First-principles data

HSE06 hybrid DFT run on CuHgInTe3 (copper mercury indium telluride) (Cm, #8) finished: calculated minimum direct band gap = 0.55 eV, calculated band gap with SOC = 0.32 eV
HSE06 hybrid DFT run on lithium zirconate (C2/m, #12) finished: calculated minimum direct band gap = 5.85 eV, calculated band gap with SOC = 5.78 eV [experiment: Li2ZrO3 (C2/c): smallest direct gap = 5.5 eV (powder, UV-vis diffuse reflectance)]